DFT results

cubic AlRhTiMg (F-43m, #216) by r2SCAN with spin–orbit coupling → r2SCAN gap with the coupling 0.86 eV
monoclinic ordered Hg$_{0.5}$Cd$_{0.5}$O (C2/m, #12) by r2SCAN with spin–orbit coupling → r2SCAN gap with the coupling 0.99 eV
triclinic KC$_{6}$O$_{3}$NH$_{2}$Cl$_{2}$ (P-1, #2) by r2SCAN with spin–orbit coupling → r2SCAN gap with the coupling 1.51 eV
LiRhTiO4 (Imma) by r2SCAN with spin–orbit coupling → r2SCAN gap with the coupling 1.38 eV
tetragonal NH$_{4}$AuWSe$_{4}$ (I-4, #82) by r2SCAN with spin–orbit coupling → r2SCAN gap with the coupling 1.17 eV
Ba3In2O6 (I4/mmm) by r2SCAN with spin–orbit coupling → r2SCAN gap with the coupling 1.36 eV; vs experiment: band gap 2.8 eV (tetragonal, powder)
olivine-type Al$_{2}$MgS$_{4}$ by r2SCAN with spin–orbit coupling → r2SCAN gap with the coupling 3.52 eV; vs experiment: band gap 4.33 eV (single crystal, 13 K, optical absorption)
K2BaP2O7 (R32) by r2SCAN with spin–orbit coupling → r2SCAN gap with the coupling 5.17 eV
orthorhombic Na$_{2}$(NH$_{3}$)$_{3}$BC$_{3}$N$_{3}$ (Cmc2$_{1}$, #36) by r2SCAN with spin–orbit coupling → r2SCAN gap with the coupling 2.60 eV
monoclinic CH$_{5}$NaO$_{6}$P$_{2}$ (P2$_{1}$/c, #14) by r2SCAN with spin–orbit coupling → r2SCAN gap with the coupling 6.65 eV
monoclinic AgGa$_{2}$O$_{6}$As (C2/c, #15) by r2SCAN with spin–orbit coupling → r2SCAN gap with the coupling 1.80 eV
trigonal PtLiRbBr$_{6}$ (P312, #149) by r2SCAN with spin–orbit coupling → r2SCAN gap with the coupling 1.81 eV